Compound  Space group  Functional  Remark  Result  experimental value
B4P2AsSb  R3m  PET-OMat-S (machine-learned potential)  -  formation energy 0.0 eV/atom  -
Au$_{2}$B  Pnnm, orthorhombic  HISS  -  density of states within about 0.2 eV of the Fermi level 0.224 states/eV per atom  -
HfNb$_{2}$C$_{3}$  P$\bar{3}$m1, trigonal  MACE-MPA-0 (machine-learned potential)  -  volume 14 Å³/atom  -
orthorhombic silicon(IV) sulfide  -  PBEsol+D3(BJ)  doubtful: it relaxed to a cell whose proportions differ from the given one's by over 8%  volume 22 Å³/atom  volume 24.65 Å³/atom (diffraction)
Li$_{2}$CdSiS$_{2}$Te$_{2}$  Fmm2, orthorhombic  HSE06  -  calculated band gap 1.6 eV  -
V4Pt  R-3m  LDA  -  formation energy -0.3 eV/atom  -
chromatite (calcium chromate(VI))  -  LDA  -  volume 13 Å³/atom  volume 13.89 Å³/atom (diffraction)
La$_{2}$PtCuC  P4/mmm, tetragonal  SevenNet-0 (machine-learned potential)  -  formation energy -0.3 eV/atom  -
V$_{8}$N  Fm$\bar{3}$m, cubic  PBEsol  -  formation energy -0.2 eV/atom  -
PdAg  Fddd, orthorhombic  HSE06  -  density of states within about 0.4 eV of the Fermi level 0.232 states/eV per atom  -
Ti$_{6}$PtAg  Pm$\bar{3}$, cubic  r2SCAN  -  electron-phonon coupling constant λ 0.570; electrons' mean free path at 300 K 2.488 nm  -
BaPdO$_{3}$  P6$_{3}$mc, hexagonal  PBEsol  -  mean electronic relative permittivity 5.710; long-wavelength refractive index (mean over directions) 2.389  -